{"formula": "C1b MnPtSn", "xc": "r2SCAN, corrected for spin-orbit coupling", "heat of formation [eV per atom]": -0.54}
{"formula": "cubic Laves phase NdPt₂", "expt.": "formation enthalpy = -293.8 kJ/mol (powder, direct synthesis calorimetry)", "xc": "HSE06", "heat of formation [eV per atom]": -1.17}
{"formula": "Ti₂InC", "sg": "P6₃/mmc", "xc": "revTPSS", "heat of formation [eV per atom]": -0.78}
{"formula": "Ba₂V₂Te₂O₁₁", "sg": "P2₁/m", "xc": "HSE06+D3", "heat of formation [eV per atom]": -2.23}
{"formula": "cubic Hf3N4", "sg": "I-43d", "xc": "vdW-DF-cx", "heat of formation [eV per atom]": -1.80}
{"formula": "NiAs-type PtPb", "expt.": "formation enthalpy = -69 kJ/mol, or -0.36 eV per atom (give or take 0.034, by direct synthesis calorimetry)", "xc": "r2SCANh", "heat of formation [eV per atom]": -0.36}
{"formula": "Cs3Sb2I9", "sg": "P-3m1", "xc": "RPBE", "heat of formation [eV per atom]": -0.92}
{"formula": "CsOH", "sg": "Cmc2₁", "expt.": "CsOH (Cmcm): formation enthalpy = -97.2 kcal/mol (298 K)", "xc": "LAK", "heat of formation [eV per atom]": -1.45}
{"formula": "langbeinite-type Tl₂Cd₂(SO₄)₃", "xc": "r2SCAN+rVV10, corrected for spin-orbit coupling", "heat of formation [eV per atom]": -1.50}
{"formula": "hexagonal LaBr₃", "expt.": "formation enthalpy = -907.2 kJ/mol", "xc": "SCAN", "heat of formation [eV per atom]": -2.28}
{"formula": "3R-LaCuO₂", "xc": "r2SCANh", "heat of formation [eV per atom]": -2.54}
{"formula": "YAu₂", "sg": "I4/mmm", "expt.": "formation enthalpy = -253.8 kJ/mol (high-temperature direct synthesis calorimetry)", "xc": "r2SCAN+D3", "heat of formation [eV per atom]": -0.92}
{"formula": "BaNd2Ti3O10", "sg": "P21/m", "xc": "BLYP", "heat of formation [eV per atom]": -3.35}
{"formula": "InBr", "sg": "Cmcm", "expt.": "formation enthalpy = -41.9 kcal/mol (298 K)", "xc": "optB86b-vdW", "heat of formation [eV per atom]": -0.70}
{"formula": "Ag2CrO4", "sg": "Pnma", "expt.": "formation enthalpy = -712.1 kJ/mol (298 K)", "xc": "PBE", "heat of formation [eV per atom]": -1.08}
{"formula": "RuGa2", "sg": "Fddd", "expt.": "formation enthalpy = -0.4249 eV/atom (powder, high-temperature direct synthesis calorimetry)", "xc": "HSE06+D3", "heat of formation [eV per atom]": -0.65}
{"formula": "defect chalcopyrite ZnGa₂Se₄", "xc": "OFR2", "heat of formation [eV per atom]": -0.69}
{"formula": "antifluorite Na2Se", "sg": "Fm-3m", "expt.": "formation enthalpy = -342 kJ/mol (298 K, thermochemical tables)", "xc": "B3LYP", "heat of formation [eV per atom]": -1.31}
{"formula": "chalcopyrite CdGeAs₂", "expt.": "formation enthalpy = -0.168 eV/atom", "xc": "B3LYP", "heat of formation [eV per atom]": -0.15}
{"formula": "C14 Laves phase NbFe2", "sg": "P63/mmc", "expt.": "formation enthalpy = -11.1 kcal/mol (298 K)", "xc": "HSE06", "heat of formation [eV per atom]": 0.04}
{"formula": "Sr2PbO4-type Cd₂SnO₄", "xc": "vdW-DF-cx", "heat of formation [eV per atom]": -1.44}
{"formula": "Bi₄GeTe₇", "sg": "P3̄m1", "expt.": "formation enthalpy = -191 kJ/mol, or -0.165 eV/atom", "xc": "PBE+D3", "heat of formation [eV per atom]": -0.21}
{"formula": "Ti3SiC2", "sg": "P63/mmc", "xc": "rVV10", "heat of formation [eV per atom]": -0.77}
{"formula": "double perovskite Ba₂EuSbO₆", "xc": "r2SCANh", "heat of formation [eV per atom]": -2.75}
{"formula": "LaNiO2", "sg": "P4/mmm", "xc": "PBE+U", "heat of formation [eV per atom]": -2.39}
{"formula": "Li₂Pd₃B", "sg": "P4₃32", "xc": "LDA", "heat of formation [eV per atom]": -0.47}
{"formula": "LiInS2", "sg": "Pna21", "xc": "LAK", "heat of formation [eV per atom]": -1.22}
{"formula": "CsDyCdSe₃", "sg": "Cmcm", "xc": "B3LYP", "heat of formation [eV per atom]": -1.59}
{"formula": "NASICON-type RbTi₂(PO₄)₃", "xc": "HSE06", "heat of formation [eV per atom]": -2.70}
{"formula": "SmBiW₂O₉", "sg": "Pnma", "xc": "HSEsol", "heat of formation [eV per atom]": -2.37}
{"formula": "full-Heusler Mn₂VAl", "xc": "revPBE", "heat of formation [eV per atom]": -0.30}
{"formula": "Hg₃AsS₄Br", "sg": "P6₃mc", "xc": "r2SCAN+rVV10", "heat of formation [eV per atom]": -0.28}